Within HSE06, PdMoNb (#129) is found to have a volume of 16.0 Å³ per atom. In the lab, VN (Fm-3m) shows a volume of 8.79 Å³/atom (diffraction). rock salt VN was studied in r2SCAN, where its volume equals 8.6 Å³ per atom. ScNa₂O₆I (#148) was studied in rVV10, where its energy of formation equals -1.82 eV per atom. L12 Pd₃Cr (#221) was studied in HSE06, where its density of states within about 0.4 eV of the Fermi level equals 0.819 states/eV per atom, its spin polarisation near the Fermi level equals -17.81 % and its largest spin moment on one atom equals 3.847 μB. ordered In₀.₂₅Ga₀.₇₅P₀.₇₅As₀.₂₅ (#160) ((0001) biaxial strain, ε = -1%) was studied in MS0, where its volume equals 22.0 Å³ per atom. Zn₂HgMg₃S₂Se₄ (#1) was studied in PET-OMat-S+D3(BJ) (machine-learned potential), where its bulk modulus equals 56 GPa. Within PBEsol, AlY₂N₃ (#71) (remark: without LO-TO splitting) is found to have a top optical phonon of 582 cm⁻¹. Within r2SCAN, Ge₇C (#8) is found to have a lowest optical phonon at the zone centre (negative if imaginary) of 58.96 cm⁻¹.